{"formula": "tetragonal Ag2Se4SiZn", "sg": "I-4, tetragonal", "xc": "PET-MAD-S 1.6 (machine-learned potential)", "formation energy [eV per atom]": -0.47}
{"formula": "monoclinic ordered TiS1.25Se0.75", "sg": "Pm, monoclinic", "xc": "optB88-vdW", "remark": "doubtful: it includes the strain energy of another functional's geometry", "formation energy [eV per atom]": -1.48}
{"formula": "trigonal Hf3Se4Te2", "sg": "P-3m1, trigonal", "xc": "r2SCAN+rVV10", "formation energy [eV per atom]": -1.35}
{"formula": "tetragonal C2NTaZr2", "sg": "I4/mmm, tetragonal", "xc": "DFT (PBEsol)", "formation energy [eV per atom]": -1.07}
{"formula": "HfZrSn2Se4Te4", "sg": "C2/m", "xc": "r2SCAN meta-GGA", "remark": "doubtful: it includes the strain energy of another functional's geometry", "formation energy [eV per atom]": -0.72}
{"formula": "Ba2FeTaO6", "sg": "Fm-3m", "xc": "r2SCAN+rVV10", "remark": "not the ground state", "formation energy [eV per atom]": -2.99}
{"formula": "TiNbTa4", "sg": "F-43m", "xc": "RPA@r2SCAN", "formation energy [eV per atom]": 0.22}
{"formula": "FeCo2Ga", "sg": "Fm-3m", "experiment": "formation enthalpy = -103.2 kJ/mol (powder, 298 K, high-temperature direct synthesis calorimetry)", "xc": "DFT-LDA", "formation energy [eV per atom]": -0.24}